Simulation summary

Compound & Space group & Case & Method & Remark & Bulk modulus [GPa] & observed \\
\hline
cubic barium titanate & Pm$\bar{3}$m & in the BaTaO$_3$ lattice & WC & - & 136 & unstrained BaTiO3 (cubic perovskite, Pm-3m): bulk modulus = 200 GPa \\
monoclinic Ag$_6$AlSn$_3$ & Cm & - & PET-OMAD-S (machine-learned potential) & - & 73 & - \\
triclinic Zn$_2$HgTe$_3$ & P1 & - & Stillinger-Weber (force field) & - & 62 & - \\
orthorhombic CoAlSn & Pnma & - & PET-OMat-S (machine-learned potential) & - & 98 & - \\
orthorhombic tantalum monoboride & Pnma & - & PET-MAD-S 1.6 (machine-learned potential) & - & 247 & TaB (Cmcm): bulk modulus = 302 GPa (compression measurement) \\
HfZr3S6Se2 & R-3m & on the lattice of TiZr3S6Se2 & r2SCAN meta-GGA & - & 51 & - \\
monoclinic C$_6$H$_4$Br$_2$O$_2$S & Pc & - & rVV10 & - & 14 & - \\
tetragonal Ni$_9$ZnAs$_2$ & P4/mmm & - & DFT (PBEsol) & - & 209 & - \\
trigonal CdSb$_2$ & P$\bar{3}$m1 & - & DFT-LDA & - & 57 & - \\
Ta4V5 & P-3m1 & on the lattice of Ta4Nb5 & r2SCAN meta-GGA & doubtful & 79 & - \\
cubic CrPt$_7$ & Fm$\bar{3}$m & - & r2SCAN meta-GGA & - & 254 & - \\
tetragonal V$_7$InN$_2$ & P4/mmm & - & MACE-MPA-0 (machine-learned potential) & - & 199 & - \\
trigonal CsZnBiBr$_6$ & P$\bar{3}$1c & - & PET-MAD-S 1.6 (machine-learned potential) & - & 18 & - \\
Ti6ZnSn & P4/mmm & - & PET-MAD-S 1.6 (machine-learned potential) & - & 94 & - \\
Ta4VFe3 & I4/mmm & - & MACE-MPA-0 (machine-learned potential) & - & 208 & - \\
In5Ga3As8 & C2/m & - & r2SCAN meta-GGA & - & 74 & - \\
trigonal MgCePt$_2$P$_2$ & P$\bar{3}$m1 & - & PET-OMat-S (machine-learned potential) & - & 104 & - \\
monoclinic TiWCo$_2$Si$_4$ & P2/m & - & PET-OMat-S (machine-learned potential) & - & 169 & - \\
trigonal RhSeBr & P3m1 & - & BEEF-vdW & - & 23 & - \\
orthorhombic lanthanum(III) telluride & Fddd & - & PET-OMat-S (machine-learned potential) & - & 25 & - \\
tetragonal HfPd$_5$Al$_4$ & P4/mmm & - & DFT (PBEsol) & - & 169 & - \\
hexagonal Zr$_3$Ti$_3$Sn$_2$Si & P$\bar{6}$2m & - & PET-OMat-S (machine-learned potential) & - & 112 & - \\
InSbS2 & P4/mmm & - & DFT (PBEsol) & - & 67 & - \\
tetragonal VZrS$_4$ & I$\bar{4}$ & - & PET-OMat-S (machine-learned potential) & - & 8 & - \\
tetragonal Ti$_2$CrIr$_2$CuGa$_2$ & P$\bar{4}$m2 & - & SevenNet-l3i5 (machine-learned potential) & - & 189 & - \\
orthorhombic Co$_2$Sn$_3$Pb & Fmm2 & in the Rh$_2$Sn$_3$Pb lattice & PET-OMat-S (machine-learned potential) & - & 53 & - \\
L12 niobium trialuminide & - & - & DFT (PBEsol) & - & 130 & - \\
monoclinic bismuth telluride & C2/m & - & vdW-DF2 & - & 21 & Bi2Te3 (R-3m): bulk modulus = 37.4 GPa (at room temperature) \\
tetragonal Lu$_3$O$_4$At & P4/mmm & - & r2SCAN meta-GGA & - & 74 & - \\
monoclinic Lu$_3$GeS$_2$ & C2/c & - & MACE-MPA-0 (machine-learned potential) & - & 87 & - \\
Ba3In4O9 & R32 & - & SevenNet-l3i5 (machine-learned potential) & - & 104 & - \\
tetragonal IrPd$_5$Si$_3$ & I$\bar{4}$m2 & - & DFT (PBEsol) & - & 197 & - \\